Simulation summary

[MACE-MPA-0 (machine-learned potential)] Cs₂InH₅ in P4/mmm, No. 123, +1% uniaxial strain parallel to [110]: V/N = 22 Å³/atom
[DFT-PBEsol] ordered Hf₀.₂₅Ti₀.₇₅O₂ in Immm, No. 71, +1.6% uniaxial strain parallel to [100]: electron band mass = 1.00 m_e
[r2SCAN+D3(BJ)] NbSnS2Se2 in P-3m1, +1% biaxial strain in the (0001) plane: near-Fermi-level density of states (DOS, window half-width ≈ 0.2 eV) = 0.371 states/eV per atom, E_strain = 2.209 meV/atom, average in-plane stress (tensile positive) = 1.621 GPa
[HSE06+D3] CO2 in P42/mnm, at 2 GPa (remark: without LO-TO splitting): top zone-centre optical mode = 2436 cm-1 [lab value: CO2 (alpha-CO2 (cubic), Pa-3): highest zone-centre phonon 2344 cm⁻¹ (film, 65 K, infrared transmission spectroscopy)]
[vdW-DF3-opt1] LaCuGe in P-6m2, +1.5% biaxial strain in the (0001) plane, other dimensions held: wavenumber of the lowest-lying optical phonon at the Brillouin zone centre (negative if imaginary) = 93.73 cm-1
[DFT-HSE06] PtV₂Ge₄ in R3̄m, No. 166 (remark: doubtful): V/N = 18 Å³/atom
[DSH] BaNiO₃ in P6₃mc, No. 186, under biaxial strain of +1.5% in the (0001) plane: theoretical energy band gap = 4.0 eV
[DFT-PBEsol] W₅Ge in Cmmm, No. 65, in the V₅Ge lattice: near-Fermi-level density of states (DOS, window half-width ≈ 0.2 eV) = 0.596 states/eV per atom
[r2SCAN+D3(BJ)] 1T''-VTe2 in C2/m: V/N = 24 Å³/atom
[DFT (LDA)] Ti₄N₅ in I4/m, No. 87: near-Fermi-level density of states (DOS, window half-width ≈ 0.2 eV) = 0.236 states/eV per atom
[DFT-HSE06] Ti6CrOsRu4 in Immm (remark: doubtful): ΔE_f = -0.8 eV atom⁻¹
[DFT-HSE06] WAl₅ in R32, No. 155, under biaxial strain of +2% in the (101̄0) plane: V/N = 16 Å³/atom
[DFT (LDA)] Na₂LiSbS₄ in I4̄, No. 82: harmonic average of the effective mass of holes over crystal directions = 1.450 m_e
[DFT-PBEsol] Fe₃B in Pnma, No. 62: first-shell Fe bond distance (max.) = 2.104 angstrom
[TM] Sc3TeS2 in P-3m1, -0.75% biaxial strain in the (0001) plane: near-Fermi-level density of states (DOS, window half-width ≈ 0.4 eV) = 0.573 states/eV per atom
[DFT-PBE] ScRh₃Co₃Ge₄ in P6̄m2, No. 187: highest spin moment of any atom = 0.000 μB
[rVV10] C₂H₆O₆ in P2₁/c, No. 14: V/N = 8 Å³/atom [lab value: volume 8.73 Å³/atom (100 K, diffraction)]
[DFT-HSE06] Ag₂Al₂S₃Te in C2, No. 5, +1.6% uniaxial strain parallel to [001]: theoretical energy band gap = 2.6 eV
[GAM] Ca₂CuF₈ in C2/m, No. 12: magnetization M = 0.1 μ_B/atom
[DFT-PBEsol] LaAu2GaO4 in C2/m: V/N = 15 Å³/atom
[r2SCAN+SOC] TiNi₆Ga in P4/mmm, No. 123, sheared by +5.4% between the [100] and [001] axes: theoretical energy band gap = 0.0 eV
[DFT-PBEsol] Ru₇Pt in P4/mmm, No. 123: near-Fermi-level density of states (DOS, window half-width ≈ 0.2 eV) = 0.995 states/eV per atom
[SevenNet-0 (machine-learned potential)] CoAu2In in Pmmm: ΔE_f = 0.1 eV atom⁻¹
[DFT-PBEsol] Ti3Pt2NiSi3 in Imm2 (remark: doubtful): electron band mass = 1.48 m_e